Calculated properties

* (100)-oriented La2Pd4P3 surface (I-4m2), 6.2-Å-thick slab: HSE06 (remark: doubtful: it includes the strain energy of another functional's geometry) specific surface energy 1.36 J/m^2
* La2Rh2Au (Cmmm): r²SCAN a 3.981 Å, unit-cell edge length b 14.97 Å, cell parameter along the c axis 3.894 Å, volumetric mass density 9.738 g/cm^3, ⟨dNN⟩ 2.783 Å, shortest interatomic distance 2.727 Å
* Co3Pd3HfGe4 (Pm): rMS-RPBEl N(E) within ~0.4 eV of EF 0.569 states/eV per atom
* Mg3NiIn3Ge2 (P-62m): PBEsol calculated energy band gap 0.00 eV
* NaScGe2O6 (C2/c): r2SCAN+D3(BJ)-ATM volume 12.3 Å3/atom; vs experiment: volume = 12.38 Å³/atom (293 K, diffraction)
* Ag6Cu (R-3), neutral copper-on-silver antisite defect (Cu_Ag), 28-atom cell, Cu-rich growth conditions: r²SCAN formation energy E_f 0.40 eV
* (10-10)-oriented WNi3 surface (P6_3/mmc), 8.7-Å-thick slab: r²SCAN ⟨dNN⟩ 2.442 Å, vertical distance between the film's topmost and bottommost nuclei 7.206 Å, shortest interatomic distance 2.397 Å
* SrCo4Ge6, film, in (001) orientation,, thickness ≈ 8 Å, indices referred to the ordered cell, Pb substituted for the outermost Ge: r²SCAN work function 4.32 eV
* Cr2MnZnF8 (C2/m), neutral Li interstitial, 24-atom cell: PBEsol (remark: not the ground state) total spin magnetic moment of the cell 25 μB, maximum atom-resolved spin moment 4.290 μB
* (10-10)-oriented IrCu3 surface (P6_3/mmc), 9.0-Å-thick slab: PBEsol work function 4.99 eV
* Ta2Se (P4/nmm): HSE06+D3(BJ) N(E) within ~0.4 eV of EF 0.497 states/eV per atom
* (11-20)-oriented MgZrSe2 surface (P6_3/mmc), 9.3-Å-thick slab: PBEsol specific surface energy 1.23 J/m^2
* In2Ga5P2As5 (Imm2), neutral As vacancy (site 5 of 5), 28-atom cell: r²SCAN average outward relaxation of the first-neighbor shell around the defect -0.148 Å, maximum displacement of a host atom from its unrelaxed position 1.067 Å
* (10-10)-oriented NbCo2 surface (P6_3/mmc), 12.2-Å-thick slab: PBEsol magnetic moment per atom 0.10 μB/atom
* (110)-oriented HfNH surface (F-43m), 5.2-Å-thick slab: TASK calculated energy band gap 2.36 eV
* chalcopyrite CdSnP2 (I-42d), Hg substituting for Cd, 1 in 8: PBEsol substitutional energy 0.41 eV